Compound; Symmetry; Case; Theory; Remark; Result; expt.
ε-indium monoselenide; -; two-dimensional structure, 2 layers; vdW-DF2; -; E_vac − E_CBM 4.77 eV; InSe (layered, R3m): electron affinity = 4.45 eV (few layers)
Zn4NiCu3; I4/mmm; -; PET-OMat-S (machine-learned potential); -; cell volume per atom 12.7 Å3/atom; -
Ir3Fe; Pm-3m; -; DFT-PBEsol; doubtful; "lattice parameter a 3.745 Å; crystal density 20.00 g cm⁻³; average nearest-neighbor distance 2.648 Å; smallest interatomic separation 2.648 Å"; a = 3.792 Å (chengdeite), density = 19.3 g/cm³ (chengdeite, X-ray density)
TiSi2O6; C2; Ag on the Ti site, 1 in 4; DFT-PBEsol; -; substitutional energy 12.51 eV; -
NiCoSi4(10-10); R-3m; 5.4 Å film; SevenNet-l3i5 (machine-learned potential); -; E_surf 1.61 J m⁻²; -
IGZO(11-20); R3m; 6.7 Å film; HSE06@PBE; -; calculated minimum direct band gap 3.150 eV; bulk InGaZnO4 (R-3m): band gap = 3.27 eV (powder, optical gap)
potassium thioantimonate(001); I-43m; 19.2 Å film; DFT-PBEsol; -; VBM depth below vacuum 5.80 eV; -
GaInAsSb(11-20); P3m1; 8.7 Å film; PET-OMAD-S (machine-learned potential); -; E_surf 0.31 J m⁻²; -
NbTa5N6; P-62m; -; DFT-PBEsol; -; formation enthalpy -1.39 eV/atom; -
wurtzite MgTe; P63mc; I substituting for Te, 1 in 18; DFT-PBE; doubtful: it includes the strain energy of another functional's geometry; substitutional energy 1.52 eV; -
wurtzite gallium arsenide(11-20); -; 6.1 Å film; DFT-PBE; -; E_vac − E_CBM 4.40 eV; GaAs (F-43m): electron affinity = 4 eV (clean surface, approximate value)
Al2GaSb3(11-20); P3m1; 8.8 Å film; PET-OMAD-S (machine-learned potential); -; E_surf 0.58 J m⁻²; -
Al2PAs; R-3m; neutral Al-on-P antisite, 52-atom cell, from the pure elements; MACE-MPA-0 (machine-learned potential); -; formation energy 1.70 eV; -
Y3InPN3; P4/mmm; -; SevenNet-0 (machine-learned potential); -; cell volume per atom 16.8 Å3/atom; -
SnPbSe2(100); P4/nmm; 4.3 Å film; PET-OMat-S (machine-learned potential); -; E_surf 0.15 J m⁻²; -
β-silicon nitride(0001); -; 7.3 Å film; PBE0@PBE; -; E_vac − E_CBM 2.98 eV; Si3N4 (amorphous): electron affinity = 2.1 eV
wurtzite gallium phosphide(11-20); -; 5.7 Å film; PBEsol+D3(BJ); -; E_surf 1.10 J m⁻²; GaP (F-43m): surface energy = 0.94 J/m² ((110) face, fracture energy, fracture experiments)
CdI2-type magnesium bromide; -; Te on the Br site, under -0.5% of biaxial strain in the (0001) plane, 1 in 18; r2SCAN+D4; -; "net μ_spin per cell 1 μ_B; highest spin magnetic moment among all atomic sites 0.415 μ_B"; -
GeSiO4; P-421m; (001) surface, 16.7 Å film; DFT-r2SCAN; -; VBM depth below vacuum 6.71 eV; -
WSeTe; P-3m1; two-dimensional structure, 4 layers; DFT (LDA); -; energy of cleavage 0.24 J m⁻²; -
In3GaO6; R3; W substituting for In (site 3 of 3), 1 in 12; DFT-PBE; doubtful: the moment doesn't fit the electron count, so bands are partly filled on this k-mesh; "calculated largest spacing between adjacent energy levels near the Fermi level 1.080 eV; calculated E_LUMO − E_HOMO 0.000 eV"; -
Pt3SeS5; -; two-dimensional structure; revPBE; doubtful; E_vac − E_CBM 4.39 eV; -
potassium iodide; -; (001) surface slab, about 11 Å thick, with Rb for the outermost K; HSE06@PBE; -; calculated minimum direct band gap 4.801 eV; -
MoTiN(110); I4_1md; 7.4 Å film; DFT-PBEsol; -; E_surf 2.97 J m⁻²; -